Simulation summary

| Compound | Space group | Functional | Mean atomic volume [A^3/atom] | observed |
|---|---|---|---|---|
| Pt2Mo-type Ni<sub>2</sub>V | Immm, orthorhombic | DFT-LDA | 10.7 | volume = 11.57 Å³/atom (diffraction) |
| hexagonal molybdenum phosphide | - | DFT-LDA | 13.9 | volume = 14.35 Å³/atom (diffraction) |
| chalcopyrite ZnSnAs2 | I-42d | rev-vdW-DF2 | 26.5 | volume = 25.04 Å³/atom (diffraction) |
| wurtzite aluminum nitride | P6<sub>3</sub>mc, hexagonal | DFT (r2SCAN) | 10.4 | volume = 10.43 Å³/atom (diffraction) |